First-principles data

crystal  space group  system  theory  remark  result  measured
Tc2OsC  P-3m1  -  r2SCAN  -  E_f -0.06 eV atom⁻¹  -
Sc₄N₃H  R-3m, #166  -  r2SCAN  the magnetic order is undecided  total magnetic moment per atom 0.00 μ_B/atom  -
Te2S  C2  -  r²SCAN, averaged at 300 K  -  direction-averaged hole mass 0.40 m_e  -
praseodymium gallium garnet (Pr₃Ga₅O₁₂)  -  -  PBEsol  -  pressure derivative of the average refractive index (dn/dP) -1.38 10⁻³ per GPa; largest stress-optical coefficient 3.66 per TPa; highest AO figure of merit for longitudinal acoustic waves 0.81 10⁻¹⁵ s³/kg; Brillouin figure (n⁷p²/ρv)_max 6.1 10⁻⁹ m² s/kg  -
NbO2  P21/c  temperature: 300  r2SCAN  -  max. principal κ_L (300 K, BTE, r2SCAN) 11.13 W m⁻¹ K⁻¹; lattice thermal conductivity along the least conductive direction at room temperature (r2SCAN) 7.93 W m⁻¹ K⁻¹; ratio of the largest to the smallest principal lattice thermal conductivity at room temperature calculated with r2SCAN 1.4; direction-averaged phonon thermal conductivity of the isotopically pure crystal at room temperature from the Boltzmann transport equation with r2SCAN 9.18 W m⁻¹ K⁻¹; mean relative phonon linewidth at room temperature (r2SCAN) 1.9 %; fractional contribution of intermode tunnelling to κ_ph at room temperature from the phonon Boltzmann equation in r2SCAN 5 %  -
CsBaSb  P6₃/mmc, #194  temperature: 300  Boltzmann equation in PET-MAD, on a structure that the potential relaxed and DFT didn't  -  average phonon thermal conductivity at room temperature from Boltzmann transport with an ML potential 1.08 W m⁻¹ K⁻¹; largest principal value of the lattice thermal conductivity tensor at room temperature (machine learning interatomic potential, phonon BTE) 1.09 W m⁻¹ K⁻¹; min. principal κ_L (300 K, BTE, MLIP) 1.07 W m⁻¹ K⁻¹; anisotropy factor κ_lat(max)/κ_lat(min) at room temperature from the BTE with MLIP force constants 1.02; directionally averaged lattice thermal conductivity κ_L of the isotopically pure crystal at room temperature from the phonon BTE with an ML potential 1.08 W m⁻¹ K⁻¹; mean ratio of phonon linewidth to phonon frequency at room temperature from the Boltzmann equation with MLIP force constants 3.7 %  -
NaAcSb₂Se  P2₁/m, #11  -  r²SCAN+rVV10  -  atomic volume 28.2 Å3/atom  -
ordered Hg₀.₂₅Zn₀.₇₅Te  I-42m, #121  -  r²SCAN+rVV10  -  total magnetic moment per atom 0.00 μ_B/atom  -
CaPbTi2O6  Pmc21  -  r²SCAN+rVV10  -  pressure derivative of the average refractive index (dn/dP) 9.57 10⁻³ per GPa; largest stress-optical coefficient 23.3 per TPa; highest AO figure of merit for longitudinal acoustic waves 25.14 10⁻¹⁵ s³/kg; Brillouin figure (n⁷p²/ρv)_max 1045.6 10⁻⁹ m² s/kg  -
SrPdO2  P4/mmm  -  PBEsol  -  theoretical density 6.81 g/cm3; density of states at the Fermi energy 0.62 per eV per atom  -
LiNbPd₂  Fm-3m, #225  -  r2SCAN  -  theoretical density 8.54 g/cm3; energy above the convex hull of competing phases 151 meV atom⁻¹; atomisation energy per atom 4.28 eV atom⁻¹; density of states at the Fermi energy 0.86 per eV per atom  -
TcOF5  Pna21  -  r²SCAN+rVV10  -  theoretical density 3.84 g/cm3; energy above the convex hull of competing phases 15 meV atom⁻¹; atomisation energy per atom 3.99 eV atom⁻¹  -
NbGaAl₂  I4/mmm, #139  -  PBEsol  -  electrical resistivity due to phonon scattering at room temperature along the least resistive direction 15.07 μΩ·cm; ρ_max/ρ_min over crystal directions 1.16; Ziman resistivity ρ_e-ph at T = 77 K 1.52 μΩ·cm; phonon-limited TCR at room temperature 0.40 % per K; Drude relaxation time at room temperature 73.4 fs; Drude plasma frequency ω_p from PBEsol 2.05 eV  -
lime (CaO)  -  -  HSE06  -  calculated band-gap energy 5.31 eV  band gap = 7.0 eV
TaSeS  P3m1, #156  -  vdW-DF3-opt2  -  atomic volume 20.3 Å3/atom  -
BaZnSbP  P4/nmm, #129  -  r²SCAN+rVV10  -  atomic volume 25.9 Å3/atom  -